crystal  space group  system  observed  method  remark  result
Hf2Zr4Ni3Pt3Ge6  P-4m2, #115  -  -  r²SCAN  -  volume 18.1 Å^3/atom
Ta2WMo2  Fmmm, #69  (010) surface plane, slab thickness = 6.8 Å  -  GGA-PBE  doubtful: it includes the strain energy of another functional's geometry  E_surf 2.85 J/m2
Ti3Co3Ge2Si  P3, #143  neutral Co-on-Ti antisite, supercell of 27 atoms  -  GGA-PBEsol  doubtful: the average over energy may be far from the value at the Fermi level itself, and can even change the other way  average DOS within approximately ±0.4 eV of the Fermi level 0.794 states/eV per atom
TiHfCN  R3m, #160  (11-20) surface plane, slab thickness = 9.4 Å  -  GGA-PBEsol  -  E_surf 3.42 J/m2
InLiO  P4/mmm, #123  neutral In-on-Li antisite, (001) biaxial strain ε = -1.5% (indexed on the ordered crystal's axes), 24 atoms per cell, elemental reference states  -  MACE-MPA-0 (machine-learned potential)  -  formation energy E_f 1.66 eV
Al4GeO8  C2/m, #12  (001) surface plane, slab thickness = 22.8 Å  -  HSE06@PBE  -  theoretical band gap E_g 3.99 eV
Sn2SiGeO8  P1, #1  -  -  GGA-PBE  doubtful  orientationally averaged effective hole mass (harmonic average) 7.041 m_0
TiMoN2  P-3m1  (10-10) surface, 7.4 Å film  -  r²SCAN  -  electron work function 4.24 eV
CoNiGeSi3  R3m, #160  (11-20) surface plane, slab thickness = 5.7 Å  -  GGA-PBEsol  -  theoretical band gap E_g 0.00 eV
cubic LaH2  -  (111) surface plane, slab thickness = 9.7 Å  -  r2SCAN+D4  -  average DOS within approximately ±0.2 eV of the Fermi level 0.203 states/eV per atom
rhombohedral CrCl3  -  sheet, 2-layer  -  vdW-DF-cx  -  valence band maximum below the vacuum level 6.43 eV
HfTi2N3  I4/mmm, #139  -  -  PET-OMAD-S (machine-learned potential)  without LO-TO splitting  highest optical phonon frequency at Γ 599 cm^-1
CdMgTe2  P3m1, #156  (11-20) surface plane, slab thickness = 4.6 Å  -  HSE06@PBE  -  theoretical band gap E_g 3.24 eV
MnGa4  R-3m, #166  Ge substituting for Ga, 1 in every 24 substituted  -  GGA-PBEsol  -  average DOS within approximately ±0.4 eV of the Fermi level 0.396 states/eV per atom; total spin moment m_s of the cell 0.000 μ_B; highest spin moment of any atom 1.177 μ_B
Ga4Al2As5P  P1, #1  -  -  MS2  doubtful: it includes the strain energy of another functional's geometry  formation enthalpy -0.43 eV atom⁻¹
3R-MoS2  R3m, #160  -  MoS2 (P63/mmc): electron mass = 0.85 m_e (approximate, electron-doped surface layer, density of order 1e13 cm-2, ARPES)  LDA  -  m_e* 0.61 m_0
AlB2-type MgB2  P6/mmm  Ga substituting for Mg, 1 in 8  -  GGA-PBE  -  average DOS within approximately ±0.4 eV of the Fermi level 0.215 states/eV per atom
Hf3Se5Te  R3, #146  sheet, 2-layer  -  r2SCAN+rVV10  doubtful  valence band maximum below the vacuum level 5.47 eV
Hf2SnGeO8  Immm, #71  -  -  MACE-MPA-0 (machine-learned potential)  -  polycrystalline transverse sound velocity 3.455 km s⁻¹; elastic-constant Debye temperature T_D 501.6 K
Co2Ag2Si3Ge  Pm, #6  -  -  PET-OMat-S (machine-learned potential)  -  volume 14.7 Å^3/atom
CdZnSeTe  R3m  Sb substituting for Zn, 1 in 7  -  GGA-PBEsol  doubtful  energy of substitution 2.56 eV
InGaAlSb3  P3m1, #156  -  -  LDA  doubtful: it includes the strain energy of another functional's geometry  formation enthalpy -0.11 eV atom⁻¹
L21 CrRu2Si  -  (110) surface plane, slab thickness = 4.1 Å  -  PET-OMat-S (machine-learned potential)  not the ground state  E_surf 2.37 J/m2
Pb2SnSe2Te  Imm2  (010) surface, 12.4 Å film  -  GGA-PBE  -  CBM depth below vacuum 3.49 eV
Al4PSbAs2  Pm, #6  -  -  PET-OMAD-S (machine-learned potential)  -  volume 23.6 Å^3/atom
ZB InP  -  (110) surface plane, slab thickness = 12.5 Å  surface energy = 0.86 J/m² (single crystal, (110) face, indentation bend fracture)  PET-OMAD-S (machine-learned potential)  -  E_surf 0.69 J/m2
antiferrodistortive SrTiO3  -  neutral missing Sr atom, vs. pure elements, 40 atoms/cell  -  GGA-PBE  doubtful: it includes the strain energy of another functional's geometry  formation energy E_f 8.28 eV
Al3SbP2  Cc, #9  neutral missing Sb atom, supercell of 36 atoms  -  GGA-PBE  doubtful  total spin moment m_s of the cell 0.332 μ_B; highest spin moment of any atom 0.034 μ_B
LiO  P-62m, #189  neutral missing Li atom (site 2 of 2), Li-rich case, periodic cell with 36 atoms  -  PET-OMat-S+D3(BJ) (machine-learned potential)  -  formation energy E_f 3.69 eV
ZrOs2  P6_3/mmc, #194  -  volume = 16.57 Å³/atom (diffraction)  r²SCAN  -  volume 16.7 Å^3/atom
InGa2P2As  Imm2, #44  (100) surface plane, slab thickness = 8.1 Å  -  HSE06@PBE  -  theoretical min. direct gap 2.021 eV
zincblende AlAs  -  -  volume = 22.67 Å³/atom (diffraction)  RPBE  -  volume 24.0 Å^3/atom